{"compound": "MgSr2BaSi2O8", "space_group": "P-3m1", "method": "vdW-DF3-opt2", "remark": "without LO-TO splitting", "highest zone-center phonon frequency [cm⁻¹]": 983}
{"compound": "Ti2Ag intermetallic", "space_group": "I4/mmm", "system": "uniaxially strained by -0.5% along [001]", "method": "r²SCAN", "remark": "without LO-TO splitting", "highest zone-center phonon frequency [cm⁻¹]": 296}
{"compound": "BaInAu2Zn intermetallic", "space_group": "I-4m2", "method": "PBEsol", "remark": "without LO-TO splitting", "highest zone-center phonon frequency [cm⁻¹]": 143}
{"compound": "copper scandium selenide (CuScSe2)", "space_group": "P3m1", "method": "r²SCAN", "remark": "without LO-TO splitting", "highest zone-center phonon frequency [cm⁻¹]": 330}
{"compound": "RbBaSrO6I", "space_group": "R3", "method": "r2SCAN+D3(BJ)", "remark": "doubtful; without LO-TO splitting", "highest zone-center phonon frequency [cm⁻¹]": 705}
{"compound": "Sc3SeP2", "space_group": "Immm", "method": "r²SCAN", "remark": "without LO-TO splitting", "highest zone-center phonon frequency [cm⁻¹]": 333}
{"compound": "β-hafnium molybdate", "system": "ε_biax = -2% in the (001) plane", "method": "PBEsol", "remark": "without LO-TO splitting", "highest zone-center phonon frequency [cm⁻¹]": 1005}
{"compound": "corundum-type gallium(III) oxide", "system": "ε_biax = +3% in the (10-10) plane", "method": "PBEsol", "remark": "without LO-TO splitting", "highest zone-center phonon frequency [cm⁻¹]": 642, "experimental value": "Ga2O3 (corundum, R-3c): highest zone-centre phonon 686.7 cm⁻¹ (film, Raman scattering)"}
{"compound": "Li2Sr2SSeF2", "space_group": "P4mm", "method": "SevenNet-l3i5 (machine-learned potential)", "remark": "without LO-TO splitting", "highest zone-center phonon frequency [cm⁻¹]": 423}
{"compound": "Ta2NbAsB2", "space_group": "Amm2", "method": "r²SCAN", "remark": "without LO-TO splitting", "highest zone-center phonon frequency [cm⁻¹]": 515}
{"compound": "In7P6Sb", "space_group": "R3m", "method": "r²SCAN", "remark": "without LO-TO splitting", "highest zone-center phonon frequency [cm⁻¹]": 329}
{"compound": "TiZrCSe", "space_group": "P-6m2", "method": "PBEsol", "remark": "without LO-TO splitting", "highest zone-center phonon frequency [cm⁻¹]": 573}
{"compound": "rhombohedral BiFeO3", "space_group": "R3c", "system": "-3% biaxial strain in the (0001) plane, other dimensions held", "method": "r²SCAN", "remark": "without LO-TO splitting", "highest zone-center phonon frequency [cm⁻¹]": 680, "experimental value": "unstrained BiFeO3 (R3c): highest zone-centre phonon 598.84 cm⁻¹ (E mode, highest Raman-active mode)"}
{"compound": "Zr2Bi intermetallic", "space_group": "I4/mmm", "system": "lattice fixed to that of Ti2Bi", "method": "PET-MAD-S 1.6 (machine-learned potential)", "remark": "without LO-TO splitting", "highest zone-center phonon frequency [cm⁻¹]": 270}
{"compound": "ordered Cd0.25Zn0.75S0.75Te0.25", "space_group": "Cm", "system": "uniaxially strained by +1.5% along [100]", "method": "PBEsol", "remark": "without LO-TO splitting", "highest zone-center phonon frequency [cm⁻¹]": 300}
{"compound": "Ga3Al2AsSb4", "space_group": "Imm2", "method": "r²SCAN", "remark": "without LO-TO splitting", "highest zone-center phonon frequency [cm⁻¹]": 346}